Computed values

When stannite copper zinc germanium selenide in I-42m is calculated with r2SCAN+rVV10, the ΔHf is -0.42 eV per atom.
When AgMn2Ni3 in P4/mmm is calculated with DFT (PBEsol), the ΔHf is 0.08 eV per atom.
When Co5MnPt2 in I4/mmm is calculated with hybrid DFT (HSE06), the ΔHf is -0.46 eV per atom.
We ran PET-MAD-S 1.6 (machine-learned potential) on HfZrCN in P-6m2 and found that its ΔHf is -1.41 eV per atom.
We ran MACE-MPA-0 (machine-learned potential) on MoNi2 in C2/c and found that its ΔHf is -0.03 eV per atom.
We ran SevenNet-0 (machine-learned potential) on sodium hexafluorostannate in P-31m and found that its ΔHf is -2.67 eV per atom.
When BeHg2ZnS4 in P3m1 is calculated with PET-OMAD-S (machine-learned potential), the ΔHf is -0.48 eV per atom.
When Cu5Ti in F-43m is calculated with DFT (LDA), the ΔHf is -0.02 eV per atom.
When CsHg2InSe4 in I222 is calculated with PET-MAD-S 1.6+D3(BJ) (machine-learned potential), the ΔHf is -0.70 eV per atom.
When SSnTe7Zr3 in P3m1 is calculated with rVV10, the ΔHf is -0.74 eV per atom.
We ran optB86b-vdW on gallium niobate in I-4m2 and found that its ΔHf is -2.37 eV per atom.
We ran r2SCAN+rVV10 on NiPdV8 in Cmmm and found that its ΔHf is -0.06 eV per atom.
As measured, InNi2Ti (Fm-3m) has a formation enthalpy of -114 kJ/mol (298 K, direct reaction calorimetry). We ran MACE-MPA-0 (machine-learned potential) on full-Heusler InNi2Ti and found that its ΔHf is -0.34 eV per atom.
We ran rMS-RPBEl on ordered HgS0.2Se0.8 in R3m and found that its ΔHf is -0.14 eV per atom.
When BaPPd in P-6m2 is calculated with AM05, the ΔHf is -0.93 eV per atom.
We ran r2SCAN-L on F6INa in R-3 and found that its ΔHf is -1.90 eV per atom.
When BiLa2O2PPd2 in P4mm is calculated with DFT (PBEsol), the ΔHf is -1.87 eV per atom.
When CaCd2Se5Zn2 in R3m is calculated with DFT (PBEsol), the ΔHf is -0.79 eV per atom.
When HfMnPt2 in I4/mmm is calculated with AM05 (remark: doubtful: it includes the strain energy of another functional's geometry), the ΔHf is -0.73 eV per atom.
In experiments on WB (I41/amd), the formation enthalpy is -17 kcal/mol, or -0.369 eV/atom (298 K). We ran RPA@r2SCAN on beta-WB in Cmcm (remark: doubtful: it includes the strain energy of another functional's geometry) and found that its ΔHf is -0.35 eV per atom.
We ran MACE-MPA-0 (machine-learned potential) on Cu2HgSnTeSe3 in Cm and found that its ΔHf is -0.26 eV per atom.
When AlAuZr in F-43m is calculated with MS2, the ΔHf is -0.62 eV per atom.
When Cu2Rh3Al5 in P4/mmm is calculated with optB86b-vdW (remark: doubtful: it includes the strain energy of another functional's geometry), the ΔHf is -0.73 eV per atom.
We ran DFT (PBEsol) on Ge3SeSn2Te4 in I4mm and found that its ΔHf is -0.15 eV per atom.